Calculated properties

Calculations on B1 PbS with r2SCAN meta-GGA yield a mean atomic volume of 26.7 A^3/atom. In the lab, it shows a volume of 25.98 Å³/atom (200 K, diffraction).
With DFT (PBEsol), we obtain for Ge2Sb2Te5 in Cm a mean atomic volume of 29.7 A^3/atom.
With DFT (PBEsol), we obtain for ZnCd3O4 in Pm-3m a mean atomic volume of 12.2 A^3/atom.
With r2SCAN meta-GGA, we obtain for BiSnSbTe4 in C2/m a mean atomic volume of 32.6 A^3/atom.
With PBE+D3(BJ), we obtain for W3Nb2S5Se5 in Cm a mean atomic volume of 19.1 A^3/atom.
Calculations on HgCdMgTe3 in Imm2 with DFT-LDA yield a mean atomic volume of 32.8 A^3/atom.
With DFT (PBE), we obtain for ordered In0.2Ga0.4Al0.4As0.8P0.2 in Cm a mean atomic volume of 24.1 A^3/atom.
With PBEsol+D3(BJ), we obtain for fcc Ca in Fm-3m a mean atomic volume of 38.2 A^3/atom. In the lab, it shows a volume of 43.63 Å³/atom (299 K, diffraction).
Calculations on ordered Ge0.5Si0.5C in I-42d with SevenNet-l3i5 (machine-learned potential) yield a mean atomic volume of 11.3 A^3/atom.
With PET-OMat-S (machine-learned potential), we obtain for VNbO4 in I41md a mean atomic volume of 11.6 A^3/atom.
Calculations on Au4ZrLu in C2/m with DFT (PBE) yield a mean atomic volume of 19.6 A^3/atom.
With PET-OMAD-S (machine-learned potential), we obtain for CoMo2S4 in C2/m a mean atomic volume of 14.5 A^3/atom. Measurements on it find a volume of 15.82 Å³/atom (diffraction).
With DFT (PBE), we obtain for Sn2CuAu in Imm2 a mean atomic volume of 21.6 A^3/atom.
With DFT-LDA, we obtain for In2GaAlO6 in R3 a mean atomic volume of 10.5 A^3/atom.
With r2SCAN meta-GGA, we obtain for Cd3S2Se in I-4m2 a mean atomic volume of 26.5 A^3/atom.
Calculations on Ge3C in P-4m2 with DFT (PBEsol) yield a mean atomic volume of 16.8 A^3/atom.
Calculations on Mo3Se5S in Cm with DFT-LDA yield a mean atomic volume of 19.2 A^3/atom.
With r²SCAN+D3(BJ), we obtain for GaIn5Se6 in Cm a mean atomic volume of 28.7 A^3/atom.
With PET-OMAD-S (machine-learned potential), we obtain for AlBAs2 in R3m a mean atomic volume of 18.2 A^3/atom.
With PET-OMat-S (machine-learned potential), we obtain for Al3In2ScN6 in Cm a mean atomic volume of 13.0 A^3/atom.
Calculations on SnGa in I-4m2 with PET-OMAD-S (machine-learned potential) yield a mean atomic volume of 22.5 A^3/atom.
Calculations on LaAlO3 in C2/m with SevenNet-l3i5 (machine-learned potential) yield a mean atomic volume of 14.4 A^3/atom. In the lab, LaAlO3 (Pm-3m) shows a volume of 11.11 Å³/atom (diffraction).
Calculations on Ta2WPtSi3Ge in Pm with DFT (PBE) yield a mean atomic volume of 15.5 A^3/atom.
Calculations on HfTi3O8 in I-42m with SevenNet-0 (machine-learned potential) yield a mean atomic volume of 10.4 A^3/atom.